We ran rVV10 on PdSe2 [P21/c] (+2% biaxial strain in the (001) plane) (remark: without LO-TO splitting) and found that its ω$_{max}$(Γ) is 232 1/cm. Experimentally, unstrained PdSe2 (orthorhombic puckered pentagonal layered, Pbca) has a highest zone-centre phonon of 271.5 cm⁻¹ (300 K, Raman).
When monoclinic SnTaNbO$_6$ [Cm] ((001)-plane biaxial strain: -1%) is calculated with HSE06 (remark: without LO-TO splitting), the ω$_{max}$(Γ) is 901 1/cm.